At the r2SCAN level, Ba3Au2Zn2As4 (P-3m1) (+3% uniaxial strain along [1-100]) shows a cell volume per atom of 26.7 Å^3/atom.

At the HSE06 level, ScTi2InC (P4/mmm, #123) shows a calculated Eg of 0.00 eV.

Experiment gives unstrained Cr3Si (Pm-3n) a volume of 11.81 Å³/atom (diffraction). At the r2SCAN+rVV10 level, A15 Cr3Si (under biaxial strain of -3% in the (111) plane) shows a cell volume per atom of 10.7 Å^3/atom.

According to DD-r2SCANH+SOC, KSc2F7 (Cmmm, #65) has a calculated direct gap Eg,dir of 12.04 eV.

At the HSE06 level, Ru3CuAl2 (P4/mmm, #123) shows a calculated Eg of 0.00 eV.

According to r2SCAN, K3ClBr2 (P-3m1) has a cell volume per atom of 34.4 Å^3/atom.

At the SCAN+rVV10 level, K2PtP2 (Cmcm) shows an E_form of -0.65 eV per atom.

According to r2SCAN+D3(BJ), NbF4 (I4/mmm, #139) has an electronic density of states near the Fermi level (within about 0.4 eV) of 0.500 states/eV per atom.

At the PBEsol level, Sr2Y2AgAuSe2Te4 (Amm2) shows a directionally averaged hole effective mass (harmonic mean) of 0.251 mₑ, a polycrystalline shear modulus in the Voigt-Reuss-Hill approximation of 25.62 GPa, an E_VRH of 65.27 GPa, a Γ-point frequency of the computational cell's topmost phonon branch of 171.9 cm⁻¹, an excess enthalpy over a mechanical mixture of Cmcm SrYAuSeTe2 and Cmcm SrYAgSeTe2 of -0.445 meV per atom and a Poisson's ratio (Hill) of 0.274.

At the r2SCAN+rVV10 level, NaGeP (R3m) shows a CBM effective mass of 0.28 mₑ.

At the PBEsol level, ZrPd5 (Cmmm, #65) shows a cell volume per atom of 15.3 Å^3/atom.

At the optB86b-vdW level, YInSTe (R3m, #160) shows an E_form of -1.26 eV per atom.